{"formula": "Ba4SrRh2Pd2Ge4H5F", "sg": "Imm2", "xc": "r2SCAN", "volume [Å³/atom]": 20.3}
{"formula": "Nd3Al5O12", "sg": "Ia-3d", "xc": "r2SCAN", "volume [Å³/atom]": 11.5}
{"formula": "Pd4Mg4LiGeSb3", "sg": "R3m", "xc": "r2SCAN+rVV10", "volume [Å³/atom]": 18.8}
{"formula": "Hf2BiLaO7", "sg": "Cc", "xc": "r2SCAN", "volume [Å³/atom]": 14.4}
{"formula": "GaCuLi2F6", "sg": "Pnnm", "xc": "r2SCAN+D4", "volume [Å³/atom]": 10.6}
{"formula": "Al4GaSb5", "sg": "R3m", "xc": "r2SCAN+rVV10", "volume [Å³/atom]": 29.0}
{"formula": "orthorhombic CeBaO3", "sg": "Pnma", "experiment": "volume = 17.02 Å³/atom (298 K, diffraction)", "xc": "r2SCAN", "volume [Å³/atom]": 17.1}
{"formula": "Ni3MgGe2", "sg": "P6mm", "xc": "PBEsol", "volume [Å³/atom]": 14.0}
{"formula": "Ga2ZnGeN4", "sg": "Pc", "xc": "r2SCAN", "volume [Å³/atom]": 11.4}
{"formula": "W3B2C", "sg": "Cmcm", "xc": "r2SCAN+D4", "volume [Å³/atom]": 10.4}
{"formula": "SiTe", "sg": "Cmc21", "xc": "r2SCAN+rVV10", "volume [Å³/atom]": 28.7}
{"formula": "Al6SiTe3O20", "sg": "Cmmm", "xc": "r2SCAN", "volume [Å³/atom]": 9.4}
{"formula": "K2In2BiAs", "sg": "P4mm", "xc": "r2SCAN+rVV10", "volume [Å³/atom]": 34.0}
{"formula": "MoB", "sg": "I41/amd", "experiment": "volume = 10.23 Å³/atom (diffraction)", "xc": "r2SCAN", "volume [Å³/atom]": 10.3}
{"formula": "Ca2NaC6S2", "sg": "R3m", "xc": "r2SCAN", "volume [Å³/atom]": 15.4}
{"formula": "Li3Y3W2O12", "sg": "Ia-3d", "xc": "HSE06", "volume [Å³/atom]": 11.3}